First-principles data

When monoclinic Tb3ONSe2 in C2/m is calculated with r²SCANh, the mean atomic volume is 21 Å³ per atom.

When tetragonal Bi2OSe2 in P4/nmm is calculated with hybrid DFT (HSE06), the calculated energy gap is 1.1 eV.

When AgCaScTe3 in Cmcm is calculated with r²SCAN+rVV10, the calculated energy gap is 0.6 eV.

When cubic PtCrSb in P213 (no spin) is calculated with DFT (r2SCAN), the B0 is 150 GPa.

When rhombohedral ZrHfMg2N4 in R-3m is calculated with hybrid DFT (HSE06), the mean atomic volume is 11 Å³ per atom.

We ran hybrid DFT (HSE06) on orthorhombic HfCuCsSe3 in Cmcm and found that its calculated minimum direct energy gap is 1.14 eV. In experiments on HfCuCsSe3 (Cmcm), the band gap is 1.2 eV (powder, diffuse reflectance).

We ran DFT (r2SCAN) on orthorhombic CsBO2 in Cmc21 and found that its calculated minimum direct energy gap is 4.31 eV.

When rhombohedral CrScK2O4 in R-3m (transition: Curie) is calculated with r²SCAN+U fit to orders, mean field, the TC^MFA (total-energy mapping) is 68 K.

We ran DFT (r2SCAN) on TiMo in Cmmm and found that its mean atomic volume is 16 Å³ per atom.

When cubic Ni2BaF6 in Fm-3m is calculated with r²SCAN linear response, the spin-wave bandwidth (linear response) is 113 meV, the paramagnetic Curie temperature θp from linear-response theory is -420 K and the magnon velocity vm calculated by the linear-response method is 39.8 km s⁻¹.

We ran DFT (r2SCAN) on trigonal Sn2AuNi in P-3m1 and found that its mean atomic volume is 20 Å³ per atom.

When kesterite Cu2ZnGeS4 in I-4 is calculated with hybrid DFT (HSE06), the heat of formation is -0.6 eV/atom.

We ran DFT (r2SCAN) on tetragonal Sn2AuPdLa in P4/nmm and found that its B0 is 95 GPa.

When hexagonal InCd2Ni3 in P6/mmm is calculated with DFT (r2SCAN), the ρ is 8.45 g/cc, the cohesive energy is 3.12 eV/atom and the density of states at the Fermi level is 0.55 per eV per atom.

When orthorhombic AlBe2LiS4 in Pmn21 is calculated with DD-r²SCANH, the calculated energy gap is 5.8 eV.

We ran r²SCAN+rVV10 on monoclinic TlB3O5 in C2/c and found that its modulus of elasticity in shear is 48 GPa and its modulus of elasticity in tension is 120 GPa.

We ran r²SCAN+U on monoclinic V2K4O7 in C2/m and found that its ρ is 2.51 g/cc and its E_hull (compound itself excluded from the hull) is 86 meV/atom.

We ran DFT (r2SCAN) on tetragonal AgKF4 in I4/mcm and found that its heat of formation is -1.9 eV/atom.

When monoclinic NbZrO3N in P21 is calculated with r²SCANh, the mean atomic volume is 11 Å³ per atom.

We ran r²SCAN+rVV10 on monoclinic Ti2HgN2Cl4 in P21/c and found that its mean atomic volume is 20 Å³ per atom.

We ran DFT (r2SCAN) on hexagonal Ni12U2P7 in P-6 and found that its ρ is 8.96 g/cc, its E_hull (compound itself excluded from the hull) is 13 meV/atom, its cohesive energy is 5.01 eV/atom and its density of states at the Fermi level is 0.80 per eV per atom.

We ran DFT (r2SCAN) on monoclinic CrMnS2 in C2/m and found that its mean atomic volume is 17 Å³ per atom.

When monoclinic Fe2BaO4 in C2 is calculated with r²SCAN+rVV10, the ρ is 4.69 g/cc and the cohesive energy is 5.53 eV/atom. When Fe2BaO4 (hexagonal, P63/mmc) is measured, the density is 4.78 g/cm³ (298 K, X-ray).

We ran DFT (r2SCAN) on triclinic TaHf3O7N in P1 and found that its heat of formation is -3.4 eV/atom.